DFT results

Crystal  Symmetry  Functional  Result  experiment
C15 HfMo2  -  LDA  magnetic moment 0.0 μB/atom  -
AlTi4N3 MAX phase  -  SCAN  bulk modulus 214 GPa  bulk modulus = 216 GPa (powder, synchrotron X-ray diffraction in a diamond anvil cell to 55 GPa)
sillenite Bi12TiO20  -  HSE  lattice constant a 10.238 Å  a = 10.177 Å (sillenite, single crystal)
zinc-blende BP  F-43m  optB88-vdW  lattice constant a 4.553 Å  a = 4.538 Å (zincblende, 298 K)